Q: What does DFT-r2SCAN give for WFe3Ni12 (space group P4/mmm)?
A: The V/N is 11 Å^3/atom.

Q: What does DFT-r2SCAN give for monoclinic Ti₂Hf₂N₃ (space group No. 12)?
A: The V/N is 12 Å^3/atom.

Q: What does r²SCAN+rVV10 give for Pd3InSnSe2 (space group R-3m)?
A: The V/N is 20 Å^3/atom.

Q: What does DFT-r2SCAN give for hexagonal Hg₃Pd₂Sc₃ (space group No. 189)?
A: The V/N is 20 Å^3/atom.

In the lab, Bi2O2(SeO3) (Aem2) shows a volume of 15.91 Å³/atom (293 K, diffraction).
Task: estimate the r²SCAN+rVV10 result for α-Bi2O2(SeO3) (space group Aem2).
Answer: V/N 16 Å^3/atom

Q: What does r²SCAN+rVV10 give for tetragonal Bi₄Au₂Ra (space group No. 136)?
A: The V/N is 30 Å^3/atom.

Task: estimate the DFT-r2SCAN result for trigonal Tl₂Se (space group No. 164) (spin polarization neglected).
Answer: V/N 33 Å^3/atom

Task: estimate the DFT-r2SCAN result for melilite-type MgCa₂Ge₂O₇.
Answer: V/N 14 Å^3/atom

Task: estimate the r²SCAN+U result for triclinic V₁₆NiZn₁₅O₄₈ (space group No. 1).
Answer: V/N 11 Å^3/atom

Q: What does DFT-r2SCAN give for CuAl2-type FeGe₂?
A: The V/N is 14 Å^3/atom.

Q: What does DFT-HSE06 give for orthorhombic AlZnAsS (space group No. 29)?
A: The V/N is 21 Å^3/atom.

Q: What does r²SCAN+rVV10 give for hexagonal YRbTe₂ (space group No. 194)?
A: The V/N is 37 Å^3/atom.

Q: What does r²SCANh give for triclinic Pd₈AgCa₇Te₈O₄₈ (space group No. 2)?
A: The V/N is 13 Å^3/atom.

Task: estimate the DFT-r2SCAN result for La3Pd4Si4 (space group Immm).
Answer: V/N 21 Å^3/atom

Task: estimate the r²SCAN+rVV10 result for LaCoN3 (space group C2/m).
Answer: V/N 15 Å^3/atom

Task: estimate the DFT-r2SCAN result for tetragonal SnTh₂N₂ (space group No. 139).
Answer: V/N 24 Å^3/atom

Task: estimate the DFT-HSE06 result for AgCuHgSiSe4 (space group I-4).
Answer: V/N 24 Å^3/atom

Task: estimate the r²SCAN+rVV10 result for Sc3Mg3In2 (space group P4/mmm).
Answer: V/N 22 Å^3/atom

Q: What does DFT-r2SCAN give for La8Zn7GeC8 (space group Cm)?
A: The V/N is 20 Å^3/atom.

Task: estimate the DFT-r2SCAN result for SmNiSi3 (space group Cmmm).
Answer: V/N 17 Å^3/atom

Task: estimate the DFT-r2SCAN result for monoclinic MoCa₃O₆ (space group No. 14).
Answer: V/N 13 Å^3/atom

Task: estimate the DFT-HSE06 result for trigonal Ta₂ZnSr₃O₉ (space group No. 164).
Answer: V/N 13 Å^3/atom

Q: What does r²SCAN+U give for Ca8La8Mn7Fe8NbO48 (space group P1)?
A: The V/N is 11 Å^3/atom.

Task: estimate the DFT-r2SCAN result for AuAl (space group Pnma).
Answer: V/N 17 Å^3/atom

Task: estimate the r²SCAN+U result for triclinic Mo₁₅WY₁₆O₄₈ (space group No. 2).
Answer: V/N 12 Å^3/atom

Q: What does DFT-r2SCAN give for orthorhombic Cs₂PtC₂H (space group No. 44)?
A: The V/N is 25 Å^3/atom.

In experiments on Mo2Sr5N7 (P-1), the volume is 17.53 Å³/atom (diffraction).
Task: estimate the DFT-r2SCAN result for triclinic Mo₂Sr₅N₇ (space group No. 2).
Answer: V/N 18 Å^3/atom

When PbMgLi2 (Fm-3m) is measured, the volume is 19.49 Å³/atom (diffraction).
Task: estimate the r²SCAN+rVV10 result for cubic PbMgLi₂ (space group No. 225).
Answer: V/N 19 Å^3/atom

In the lab, AlCuSe2 (I-42d) shows a volume of 21.54 Å³/atom (diffraction).
Task: estimate the DFT-HSE06 result for chalcopyrite AlCuSe₂.
Answer: V/N 22 Å^3/atom

Experimentally, W17O47 (P2/m) has a volume of 13.41 Å³/atom (diffraction).
Task: estimate the r²SCAN+U+rVV10 result for monoclinic W₁₇O₄₇ (space group No. 10).
Answer: V/N 13 Å^3/atom

In the lab, CuBa2O2Cl (R-3m) shows a volume of 24.99 Å³/atom (diffraction).
Q: What does DFT-r2SCAN give for rhombohedral CuBa₂O₂Cl (space group No. 166)?
A: The V/N is 25 Å^3/atom.

Task: estimate the r²SCAN+D4 result for Er2AsBr2 (space group P-3m1).
Answer: V/N 27 Å^3/atom